When As1 Ga7 P6 (space group R3m) is calculated with PET-MAD-S 1.6 (machine-learned potential), the C44 is 42.15 GPa, the Hill-averaged Poisson ratio is 0.240, the estimated Vickers hardness (empirical correlation) is 7.200 GPa, the polycrystalline longitudinal sound velocity is 5.679 km s⁻¹, the shear sound speed (polycrystalline) is 3.323 km s⁻¹ and the elastic-constant Debye temperature TD is 400.4 K.

We ran PBEsol on Hg1 Se1 Te1 Zn1 (space group P3m1) and found that its C44 is 14.95 GPa, its Hill-averaged Poisson ratio is 0.345, its polycrystalline longitudinal sound velocity is 3.178 km s⁻¹, its shear sound speed (polycrystalline) is 1.547 km s⁻¹ and its elastic-constant Debye temperature TD is 169.7 K.

We ran PET-OMat-S (machine-learned potential) on Ba2 Bi1 S6 Sb1 (space group Fm-3m) (remark: without LO-TO splitting) and found that its highest phonon wavenumber at q = 0 (without LO–TO splitting) is 340 1/cm.

When Cr1 O9 W2 (space group P-3m1) is calculated with PBE (remark: doubtful), the density of electronic states g(E) within roughly 0.4 eV on either side of the Fermi level is 0.398 states/eV per atom.

In experiments on unstrained SrCoO3 (cubic perovskite, Pm-3m), the saturation moment per atom is 0.5 μB. We ran PBEsol on cubic perovskite SrCoO3 (space group Pm-3m) (-3% biaxial strain in the (001) plane) and found that its net magnetization is 0.50 Bohr magnetons per atom.

We ran PBE on In1 Nb1 V2 (space group Ama2) (-1.5% biaxial strain in the (001) plane) and found that its density of electronic states g(E) within roughly 0.2 eV on either side of the Fermi level is 1.183 states/eV per atom, its energy difference ΔE with respect to the unstrained lattice is 4.939 meV atom⁻¹ and its average in-plane stress (tensile positive) is -3.356 GPa.

When Al5P3As2 (space group R3m) (+1.5% biaxial strain in the (0001) plane) is calculated with PBEsol, the electron effective mass m* is 0.32 m_0.

When GeSb2S4 (space group R3m) (+1.5% uniaxial strain along [11-20]) is calculated with rev-vdW-DF2, the a is 3.865 Å, the lattice parameter c is 37.50 Å, the crystallographic density Dx is 4.520 g/cc, the mean NN distance is 2.654 Å, the minimum first-shell coordination distance d_min of S is 2.514 Å and the maximum first-shell bond length around sulfur is 2.922 Å.

We ran PBEsol on a nanosheet of P1 Pb1 S3 and found that its IP is 6.26 eV.

When Mo1 S4 Ti1 (space group Pm) is calculated with GFN1-xTB (tight binding), the bulk modulus B0 is 50 GPa.

When Al4 C2 Ge1 (space group R3m) is calculated with PET-MAD-S 1.6 (machine-learned potential) (remark: without LO-TO splitting), the highest phonon wavenumber at q = 0 (without LO–TO splitting) is 830 1/cm.

We ran LDA on N2 Nb1 Ti1 (space group P-6m2) (at 4 GPa) and found that its theoretical band gap is 0.00 eV.